How well do first-principles methods describe LiCeP4O12 (C2/c)?

Volume. Calculations give 12.95 Å³/atom with r²SCAN+U. Measurements give 12.89 Å³/atom (298 K, diffraction).